Simulation summary

crystal  space group  case  theory  calculated energy band gap [eV]  measured
Sr<sub>2</sub>ZnTeO<sub>6</sub>  C2/m  -  HISS  4.4  band gap = 4.14 eV (powder, 298 K, diffuse reflectance)
ReRu<sub>2</sub>  P6<sub>3</sub>/mmc  -  DFT-HSE06  0.0  -
Ni<sub>2</sub>PdIn  P4/mmm  at the lattice parameters of Ni<sub>2</sub>AuIn  DFT-HSE06  0.0  -
MnCo<sub>3</sub>Ga<sub>4</sub>  P4/mmm  +3% strain applied along the [001] axis  PBEsol+SOC  0.0  -
CaGaPO  P3m1  -  B1WC  2.7  -
Sr2RuH6  Fm-3m  +3% biaxial strain in the (001) plane, other dimensions held  DD-r2SCANH  4.6  -
BaWSe4  I41/amd  -1% biaxial strain in the (001) plane  DFT-HSE06  1.6  -
Li<sub>2</sub>CdSiSe<sub>2</sub>STe  Cm  +2.4% biaxial strain in (001), no Poisson relaxation  DFT-HSE06  2.3  -
Sc<sub>6</sub>O  P-31m  -  DFT-HSE06  0.0  -
SnSi<sub>6</sub>C  P3m1  at 10 GPa  DFT-HSE06  0.0  -
Pd  Fm-3m  +3.6% uniaxial strain along [110]  DFT-HSE06  0.0  unstrained Pd (Fm-3m): band gap = 0 eV (a metal, no gap)
SrPdH<sub>4</sub>  Immm  under +3% shear between [001] and [100]  DFT-HSE06  2.3  -
Ga5N3As2  R3m  -  HISS  0.0  -
LaSH  P-6m2  -  DFT-HSE06  2.9  -
Li4AgAu3O4  C2/m  -  DFT-PBEsol  0.7  -
Mg2ZnO3  Immm  +3.6% shear strain between [010] and [100]  DFT-HSE06  4.7  -
YInGe2O7  C2  -  AM05  3.0  -
BeZn<sub>3</sub>Te<sub>4</sub>  P3m1  -  DFT-HSE06  2.5  -
HfZrGa  P6<sub>3</sub>/mmc  -  DFT-HSE06  0.0  -
LiSrP  P6<sub>3</sub>/mmc  at the lattice parameters of LiBaP  N12-SX  1.5  -
Ca<sub>4</sub>MgTe<sub>4</sub>S  Immm  -  DFT-HSE06  2.5  -
BaTe2Y  R-3m, No. 166  -  HISS+SOC  0.0  -
V10NiPt  P-1  -  DFT-r2SCAN  0.0  -
CaTaNbO<sub>6</sub>  Cm  -  GW (G₀W₀@HSE06)  6.4  -